Computed values

crystal & symmetry & method & remark & highest zone-center phonon frequency [cm-1] & experimental value \\
\hline
galena (PbS) & Fm-3m, cubic & r2SCAN0 & negative for an imaginary frequency, though too near zero to be told from a real one; without LO-TO splitting & -13 & highest zone-centre phonon 65.04 cm⁻¹ (300 K, zone-centre TO phonon) \\
hexagonal Ba1 Fe12 O19 & P6₃/mmc, hexagonal & DFT-PBE & without LO-TO splitting & 590 & Ba1 Fe12 O19 (M-type hexaferrite (magnetoplumbite), P63/mmc): highest zone-centre phonon 720 cm⁻¹ (film, Raman scattering) \\
rhombohedral CrBr₃ & - & DFT-PBE & without LO-TO splitting & 290 & highest zone-centre phonon 278 cm⁻¹ (rhombohedral BiI3 type, single crystal, Raman spectroscopy) \\
bromellite (BeO) & - & DFT-r2SCAN & without LO-TO splitting & 897 & highest zone-centre phonon 1097 cm⁻¹ (bromellite, Raman) \\
wurtzite CdSe & - & OFR2 & without LO-TO splitting & 186 & - \\
Ruddlesden-Popper Sr2TiO4 & I4/mmm & PBE+D3 & without LO-TO splitting & 551 & highest zone-centre phonon 578 cm⁻¹ (powder, Raman) \\
fluorite-type SrCl₂ & Fm-3m, cubic & optB88-vdW & without LO-TO splitting & 186 & - \\
monoclinic F6 Gd1 K3 & P2₁/c, monoclinic & revPBE & without LO-TO splitting & 421 & - \\